DFT results

When Fe3Pt (Cu3Au type, Pm-3m) is measured, the saturation moment per atom is 2.24 μB (0 K, ordered state). At the BEEF-vdW level, Fe3Pt (space group Pm-3n) (spins up-up-down) shows a total magnetic moment per atom of 0.83 μB/atom.

At the r²SCAN-L level, BiCoSr₂O₆ (space group I4/m, #87) shows a total magnetic moment per atom of 0.00 μB/atom.

According to HSE06, PrKS₂ (space group R3̄m, #166) ((0001) biaxial strain, ε = +1.6%) has a total magnetic moment per atom of 0.50 μB/atom.

At the TASK level, Ni₈Zr (space group I4/mmm, #139) (FM) shows a total magnetic moment per atom of 0.36 μB/atom.

According to r²SCAN, Cr₂YLiO₆ (space group Pmn2₁, #31) has a total magnetic moment per atom of 0.40 μB/atom.

At the LDA level, GaFeCr₂N (space group P4/mmm, #123) shows a total magnetic moment per atom of 0.51 μB/atom.

In experiments on Fe0.25Pt0.75 (alloy, Fm-3m) at ambient pressure, the saturation moment per atom is 0.94 μB (4.2 K, magnetization). At the PBEsol level, L12 Pt₃Fe (space group Pm3̄m, #221) (at 2.5 GPa) (remark: not the ground state) shows a total magnetic moment per atom of 1.07 μB/atom.

At the r²SCAN level, Fe₆VTi₅ (space group Immm, #71) (remark: doubtful) shows a total magnetic moment per atom of 0.07 μB/atom.

According to HSE06, HfCrF₆ (space group I4/mmm, #139) (at 3 GPa) has a total magnetic moment per atom of 0.50 μB/atom.

At the HSE06 level, MnLa₃Sb₅ (space group P6₃/mcm, #193) shows a total magnetic moment per atom of 0.41 μB/atom.

At the MGGAC level, FeCu2 (space group P21/m) (remark: not the ground state) shows a total magnetic moment per atom of 0.00 μB/atom.

At the TM level, MoV₂O₆ (space group P3̄1m, #162) ((0001) biaxial strain, ε = +1.2%) shows a total magnetic moment per atom of 0.44 μB/atom.

According to r²SCAN, FeTiN (space group P4/nmm, #129) (FM configuration) has a total magnetic moment per atom of 0.87 μB/atom.

At the HSE12s level, Fe7Co (space group Fm-3m) shows a total magnetic moment per atom of 3.01 μB/atom.

When CdCr2Se4 (Fd-3m) is measured, the net moment is 0.857 μB/atom (at a low temperature, by SQUID magnetometry, on a polycrystal). According to HSE03, cadmium selenochromite spinel has a total magnetic moment per atom of 0.86 μB/atom.

According to optB86b-vdW, Ga₃Np (space group P4/mmm, #123) (+2.25% [110] uniaxial strain, lateral dimensions fixed) (remark: not the ground state) has a total magnetic moment per atom of 0.00 μB/atom.

According to HISS, Cu₅NiRh₄ (space group P3m1, #156) has a total magnetic moment per atom of 0.46 μB/atom.

At the OFR2 level, Cu₃BaO₄ (space group Cmmm, #65) (under uniaxial strain of -2.25% in the [100] direction) (remark: doubtful) shows a total magnetic moment per atom of 0.00 μB/atom.

According to r²SCAN, Ba3FeSn2O9 (space group P-3m1) (+0.8% uniaxial strain along [11-20]) has a total magnetic moment per atom of 0.27 μB/atom.

In the lab, OsCoCa2O6 (P21/c) shows a saturation moment per atom of 0.177 μB (powder, 5 K, SQUID hysteresis loop to 5 T). According to HSE06, OsCoCa₂O₆ (space group I4/m, #87) (remark: doubtful) has a total magnetic moment per atom of 0.09 μB/atom.

According to GAM, VFeSb₂O₈F₂ (space group P1̄, #2) (using the FeVP₂O₈F₂ cell parameters) has a total magnetic moment per atom of 0.29 μB/atom.

According to vdW-DF-C09, MnCsSb (space group P4/nmm, #129) has a total magnetic moment per atom of 0.00 μB/atom.

According to HSE06, EuCa6 (space group R-3) (-1.2% biaxial strain in the (0001) plane) has a total magnetic moment per atom of 1.19 μB/atom.

According to r²SCAN, RbSbV₂O₆ (space group I4̄2m, #121) (at 6 GPa) has a total magnetic moment per atom of 0.20 μB/atom.